First-principles data

crystal, space group, case, method, average volume per atom [Å3/atom], measured
ordered GaP0.25As0.25Sb0.5, #82, -, MACE-MPA-0 (machine-learned potential), 26, -
ordered GaTe0.5Se0.25S0.25, #6, -, LDA, 26, -
Pb3Ge5, #6, -, MS2, 28, -
barium dititanate, #12, (001) in-plane biaxial strain of +3%, PBE, 13, unstrained BaTi2O5 (C2/m): volume 12.68 Å³/atom (diffraction)
Cs2PbSnCl6, #123, -, PBE, 37, -
zirconium(IV) chloride, #13, at 4 GPa, LDA, 22, ZrCl4 (P2/c) at ambient pressure: volume 27.82 Å³/atom (diffraction)
copper, -, +1.6% [110] uniaxial strain, PET-OMat-S (machine-learned potential), 12, unstrained Cu (Fm-3m): volume 11.58 Å³/atom (diffraction)
ordered W0.25Mo0.75Te2, #44, -, rev-vdW-DF2, 25, -